Calculated properties

Within PET-OMAD-S (machine-learned potential), LaPtIn3 (I4mm, no. 107) (ε_biax = +1% in the (001) plane) (remark: doubtful: it relaxed to a cell whose proportions differ from the given one's by over 8%; without LO-TO splitting) is found to have a highest Γ-point phonon frequency of 187 cm-1. Experiment gives unstrained AgAlO2 (3-layer polytype, R-3m) a highest zone-centre phonon of 711 cm⁻¹ (powder, Raman). Within GGA-PBEsol, 2H delafossite AgAlO2 (+3.38% [11-20]/[0001] shear strain) (remark: without LO-TO splitting) is found to have a highest Γ-point phonon frequency of 781 cm-1. CaAuZn2 (R3m, no. 160) was studied in PET-MAD-S 1.6 (machine-learned potential) (remark: without LO-TO splitting), where its highest Γ-point phonon frequency equals 199 cm-1. Within rVV10, La3H3I2ClBr3 (Cm, no. 8) (remark: without LO-TO splitting) is found to have a highest Γ-point phonon frequency of 1029 cm-1. In experiments on CdO (rocksalt, Fm-3m), the highest zone-centre phonon is 262 cm⁻¹ (infrared measurements). CdO (Pm-3n, no. 223) was studied in PET-OMAD-S (machine-learned potential) (remark: without LO-TO splitting), where its highest Γ-point phonon frequency equals 539 cm-1. Within r²SCAN, Ti2GaSb3 (P-4m2, no. 115) (cell parameters taken from Zr2GaSb3) (remark: without LO-TO splitting) is found to have a highest Γ-point phonon frequency of 192 cm-1. Ti4CN3 (Cmmm) was studied in GGA-PBEsol (remark: without LO-TO splitting), where its highest Γ-point phonon frequency equals 694 cm-1. In5GaP4Sb2 (C222, no. 21) ([010] axis strained uniaxially by +1%) was studied in r²SCAN (remark: without LO-TO splitting), where its highest Γ-point phonon frequency equals 326 cm-1. Ta2GaC MAX phase (P63/mmc) (-1.2% uniaxial strain along [1-100]) was studied in MACE-MPA-0 (machine-learned potential) (remark: without LO-TO splitting), where its highest Γ-point phonon frequency equals 561 cm-1. Within GGA-PBEsol, GeSi5 (I-4m2, no. 119) (remark: without LO-TO splitting) is found to have a highest Γ-point phonon frequency of 495 cm-1. NiCrF6 (R-3, no. 148) was studied in HSE (remark: without LO-TO splitting), where its highest Γ-point phonon frequency equals 663 cm-1. matlockite-type BaFCl (+1.2% [001]/[110] shear strain) was studied in r²SCAN (remark: without LO-TO splitting), where its highest Γ-point phonon frequency equals 284 cm-1.